Calculated properties

Zr2Mo3WO16 (space group P1), -1% biaxial strain in the (001) plane
functional: LDA
calculated Eg^dir: 2.892 eV

ZnH12TeO9 (space group R3)
functional: TASK
calculated Eg^dir: 5.642 eV

Lu2C2N4O (space group C2/c)
functional: HSE06
calculated Eg^dir: 5.112 eV

Ba2HgMoO6 (space group Fm-3m)
functional: sX-LDA
calculated Eg^dir: 3.626 eV
median energy of optical transitions: 7.702 eV

HgPb5Se6 (space group C2/m), +1.5% biaxial strain in (001), no Poisson relaxation
functional: HSE06
calculated Eg^dir: 1.330 eV
E_strained − E_unstrained: 3.928 meV per atom
average in-plane stress (tensile positive): 1.459 GPa

AlRb3F6 (space group I4/m)
functional: PBEsol
calculated Eg^dir: 6.421 eV

Pb8S5SeTe2 (space group P2/m)
functional: HSE06
calculated Eg^dir: 0.665 eV

C16H10HgN4S4 (space group C2), P = 2 GPa
functional: HSE06+D3
calculated Eg^dir: 3.357 eV

C10H10Br2N2 (space group P-1), P = 1 GPa
functional: r²SCAN+D3(BJ)
calculated Eg^dir: 1.389 eV

HgN6 (space group P21/c), ε_biax = +1.5% in the (100) plane
functional: r²SCAN+D3(BJ)
calculated Eg^dir: 2.736 eV

ZnSr3S4 (space group P4/mmm)
functional: HSE06
calculated Eg^dir: 2.548 eV

Si5H10N2Te2 (space group C2/c), P = 6 GPa
functional: TPSSh
calculated Eg^dir: 2.583 eV

Zn2SnTe4 (space group I-42m)
functional: HSE06
calculated Eg^dir: 1.404 eV

In2HgS4 (space group I-4)
functional: HSE06@PBE
calculated Eg^dir: 1.999 eV
lab value: In2HgS4 (Fd-3m): smallest direct gap = 1.75 eV (optical reflection)

Zn2MgK3P3O12 (space group C2), fixed K3MgZn2As3O12 cell
functional: HSE06
calculated Eg^dir: 5.865 eV

C3H9ClSn (space group P21/m), P = 1 GPa
functional: DD-r²SCANH
calculated Eg^dir: 8.028 eV